Calculated properties

Compound	Symmetry	System	Method	Remark	Result	experiment
Mo₃TiS₂Se₆	P3m1, no. 156	(0001) plane strained biaxially by -4.5%	r2SCAN+D3(BJ)	-	lattice parameter a 3.156 Å; c-axis lattice parameter 26.03 Å; theoretical density 6.458 g/cm3; ⟨d_NN⟩ 2.461 Å; distance from titanium to the closest atom in its first coordination shell 2.489 Å; maximum distance from Ti to its first-shell neighbors 2.493 Å	-
BAl₃Sb₄	R3m, no. 160	-	r2SCAN	-	wavenumber of the lowest-lying optical phonon at the Brillouin zone centre (negative if imaginary) 44.30 cm⁻¹	-
SrLiP	P6̄m2, no. 187	(112̄0) plane strained biaxially by -1.2%	r2SCAN	-	volume per atom 22.1 Å³ per atom	-
HgHCl	P1, no. 1	-	HSE06+D3(BJ)	-	theoretical band gap 2.87 eV	-
PbHg2ZnTe3S	Pmm2	-	PBE0	-	volume per atom 33.8 Å³ per atom	-
ordered SrTe₀.₂S₀.₆Se₀.₂	Cm, no. 8	-	r2SCAN	-	ΔE_f -2.34 eV atom⁻¹	-
HgSn₃Pb₂Se₆	Cm, no. 8	keeping the Pb₂Sn₃HgS₆ lattice	PBEsol	without LO-TO splitting	ω_max(Γ) 178 cm⁻¹	-
Pt₁₀TaHf	C2/m, no. 12	(001) plane strained biaxially by -2%	PBEsol	without LO-TO splitting	ω_max(Γ) 196 cm⁻¹	-
chalcopyrite copper gallium disulfide	-	-	PBEsol	-	volume per atom 18.6 Å³ per atom	volume = 18.75 Å³/atom (diffraction)
V₂WNbSi₄	Pmm2, no. 25	-	PET-MAD-S 1.6 (machine-learned potential)	doubtful: it relaxed to a cell whose proportions differ from the given one's by over 8%; without LO-TO splitting	ω_max(Γ) 425 cm⁻¹	-
Ga₃Co₂Mn	P4/mmm, no. 123	(110) plane strained biaxially by -2.4%	r2SCAN	-	N(E) within ~0.2 eV of E_F 0.379 states/eV per atom; spin polarization near the Fermi level -17.95 %; largest single-site spin moment (m_max) 3.149 μB; strain energy 12.53 meV per atom; ⟨σ_∥⟩ (tension positive) -7.094 GPa	-
Au₅V	P2/m, no. 10	(001) plane strained biaxially by +0.75%	vdW-DF2	-	net spin moment 0.00 Bohr magnetons per atom	-
Mo₄ZrNb	F4̄3m, no. 216	-	r2SCAN	-	theoretical band gap 0.00 eV	-
cuprite (dicopper oxide)	-	-	PBEsol	-	volume per atom 12.5 Å³ per atom	volume = 12.97 Å³/atom (diffraction)
TiVCN	R3m, no. 160	at a pressure of 7.5 GPa	HISS	-	theoretical band gap 0.00 eV	-
MoW₄Ta₂	R3̄m, no. 166	-	optPBE-vdW	-	N(E) within ~0.2 eV of E_F 0.409 states/eV per atom	-
ordered Cs₀.₅Rb₀.₅KAuSb	Pm, no. 6	(001) plane strained biaxially by -1%	PBEsol	doubtful	static dielectric constant 13.6	-
PbHgSSe	P63mc	at 1 GPa	LDA	-	wavenumber of the lowest-lying optical phonon at the Brillouin zone centre (negative if imaginary) 12.00 cm⁻¹	-
CaLa2SbN	P4/mmm	-	HISS+SOC	-	theoretical band gap 0.00 eV	-
Al₃CuZn₂Sm₆	Cmmm, no. 65	-	PBEsol	-	ΔE_f -0.25 eV atom⁻¹	-
wurtzite silicon carbide	-	(112̄0) plane strained biaxially by +0.75%	r2SCAN+rVV10	-	strain energy 2.044 meV per atom; ⟨σ_∥⟩ (tension positive) 4.292 GPa	-
InCu₆Sb	P6̄m2, no. 187	-	HSE06	doubtful: it includes the strain energy of another functional's geometry	ΔE_f -0.03 eV atom⁻¹	-
ordered Mo₀.₅W₁.₅IrCu	C222, no. 21	-	MACE-MPA-0 (machine-learned potential)	-	polycrystalline shear wave velocity 2.506 km/s; θ_D from elastic constants 343.8 K	-
HgZnTe2	P-4m2	+3% biaxial strain in the (001) plane	evGW@r2SCAN	-	theoretical band gap 0.93 eV	-